{"formula": "Sr2HfZrO6", "sg": "P4/mmm", "xc": "SevenNet-l3i5 (machine-learned potential)", "volume [Å³/atom]": 14}
{"formula": "Co2Ni3Si10", "sg": "I4/mmm", "xc": "GFN1-xTB (tight binding)", "volume [Å³/atom]": 14}
{"formula": "MgGd2Ge2", "sg": "P4/mbm", "case": "-0.75% uniaxial strain along [001]", "xc": "MACE-MPA-0 (machine-learned potential)", "volume [Å³/atom]": 23, "observed": "unstrained MgGd2Ge2 (P4/mbm): volume = 22.77 Å³/atom (diffraction)"}
{"formula": "Sr2HfTiO6", "sg": "P4/mmm", "xc": "PBEsol", "formation energy [eV/atom]": -3.4}
{"formula": "CoPt2Ni", "sg": "P3m1", "case": "+3% biaxial strain in the (0001) plane, other dimensions held", "xc": "PBEsol", "density of states within about 0.2 eV of the Fermi level [states/eV per atom]": 1.235, "mean Fermi velocity [10⁵ m/s]": 2.962, "spin polarisation near the Fermi level [%]": -65.44, "largest spin moment on one atom [μB]": 1.976, "energy relative to the unstrained cell [meV/atom]": 40.16, "mean in-plane stress, positive in tension [GPa]": 15.05}
{"formula": "rock salt HfC", "sg": "Fm-3m", "xc": "PBE", "remark": "without LO-TO splitting", "highest zone-center phonon frequency [cm-1]": 434}
{"formula": "Ti", "sg": "Im-3m", "xc": "PBE", "lattice constant a [Å]": 3.250, "density [g/cm³]": 4.632, "mean distance to the nearest neighbour [Å]": 2.814, "observed": "a = 3.306 Å (β, bcc, high-temperature phase), density = 4.32 g/cm³ (β, high-temperature phase, measurement temperature unclear)"}
{"formula": "YSc2Al3N6", "sg": "C2/m", "case": "+2% biaxial strain in the (001) plane", "xc": "PBE0", "theoretical smallest direct gap [eV]": 3.707}
{"formula": "Au", "case": "+0.8% uniaxial strain along [001]", "xc": "PET-OMat-S (machine-learned potential)", "energy relative to the unstrained cell [meV/atom]": 0.026, "uniaxial stress, positive in tension [GPa]": 0.065}
{"formula": "Li8PbO6", "sg": "R-3", "xc": "PBE", "remark": "doubtful", "hole mass (harmonic mean over directions) [m_e]": 1.575}
{"formula": "ZrMo2O8", "sg": "C2/c", "case": "-3% biaxial strain in the (010) plane", "xc": "PBE", "mean electron effective mass [m_e]": 1.89}
{"formula": "MoSSe", "sg": "P3m1", "xc": "optB88-vdW", "elastic constant C44 [GPa]": 14.03}